DFT results

Formula & Symmetry & Case & Method & Remark & Mean atomic volume [Å3/atom] & lab value \\
\hline
MgPd$_{5}$As & P4/mmm & - & DFT-PBEsol & - & 15.4 & - \\
SrNi$_{2}$Si$_{2}$ & I4/mmm & - & optB88-vdW & - & 16.9 & - \\
Ta2W2Ag & I4/mmm & - & optB86b-vdW & - & 17.0 & - \\
Mg$_{4}$Cu$_{4}$AsP$_{3}$ & I4mm & - & DFT-HSE06 & - & 15.5 & - \\
TiSi2C3 & I-4m2 & +1.5% uniaxial strain along [001] & MACE-MPA-0+D3(BJ) (machine-learned potential) & - & 11.2 & - \\
copper zinc tin sulfide & P$\bar{4}$2m & - & DFT-HSE06 & - & 20.2 & Cu2ZnSnS4 (I-4): volume 20.02 Å³/atom (293 K, diffraction) \\
TiIn$_{6}$ & Fm$\bar{3}$m & - & MACE-MPA-0 (machine-learned potential) & - & 24.5 & - \\
In$_{3}$Te$_{4}$ & R$\bar{3}$m & (0001) plane strained biaxially by -1% & HSE06+D3(BJ) & - & 28.7 & - \\
Cu2InGaSe4 & I-42m & - & DFT-PBEsol & - & 22.7 & - \\
PbHg$_{4}$Te$_{5}$ & Imm2 & - & DFT-HSE06 & - & 37.7 & - \\
Ti$_{3}$Mo$_{3}$Ge$_{2}$Si & P$\bar{6}$2m & - & r2SCAN-L & - & 15.5 & - \\
PbSn$_{2}$Te$_{2}$Se & C2 & - & DFT-PBEsol & - & 30.2 & - \\
MnGa & P2$_{1}$3 & - & DFT-HSE06 & doubtful & 16.8 & - \\
Ga3PAs2 & I-4m2 & -1.2% biaxial strain in the (001) plane & PET-MAD-S 1.6+D3(BJ) (machine-learned potential) & - & 21.3 & - \\
SrPdSi3 & I4mm & - & DFT-r2SCAN & - & 18.6 & - \\
Pt$_{3}$Se$_{8}$ & R$\bar{3}$ & - & r2SCAN+D3(BJ)-ATM & - & 20.7 & - \\
sodium cyanide & Pnma & - & r2SCAN+D4 & - & 26.0 & - \\
W$_{3}$TiN$_{4}$ & P3m1 & - & DFT-r2SCAN & - & 11.8 & - \\
BaMnAs & P4/nmm & - & DFT-r2SCAN & doubtful: it relaxed to a cell whose proportions differ from the given one's by over 8% & 30.6 & - \\
ordered Mg$_{0.25}$Cd$_{0.75}$Te & Pmm2 & - & DFT-r2SCAN & - & 34.9 & - \\
Ta2Mn & I4/mmm & - & DFT-HSE06 & - & 15.5 & - \\
Ba$_{2}$GeS$_{4}$ & P2$_{1}$/m & - & DFT-r2SCAN & - & 28.1 & Ba2GeS4 (Pnma): volume 26.92 Å³/atom (diffraction) \\
Mg$_{5}$PdZn & P4/mmm & - & HISS & - & 20.3 & - \\
TiTaCu & P4/nmm & at p = 6 GPa & r2SCAN+SOC & - & 14.9 & - \\
Ti$_{3}$Pt$_{3}$Ge$_{2}$Si & P3m1 & - & PET-OMat-S (machine-learned potential) & - & 17.6 & - \\
Tl$_{2}$PbCl$_{4}$ & C2/m & - & DFT-HSE06 & - & 36.3 & - \\
CsK$_{2}$InCl$_{6}$ & R3 & (0001) plane strained biaxially by -2% & DFT-PBEsol & - & 33.3 & - \\
HfPd6Zn & P4/mmm & +0.75% biaxial strain in the (001) plane & r2SCAN+D3(BJ)-ATM & - & 15.1 & - \\
MgZnPb$_{2}$As$_{4}$ & I$\bar{4}$ & uniaxial strain ∥ [100]: +1.2% & DFT-r2SCAN & - & 28.0 & - \\
TiMo$_{2}$TaSi$_{4}$ & Pmm2 & uniaxial strain ∥ [010]: -1.5% & DFT-PBEsol & - & 14.6 & - \\
CdAl2S4 & P-42m & - & DFT-HSE06 & - & 22.6 & CdAl2S4 (I-4): volume 22.82 Å³/atom (diffraction) \\
La3CAs & Pm-3m & - & DFT (LDA) & - & 25.4 & - \\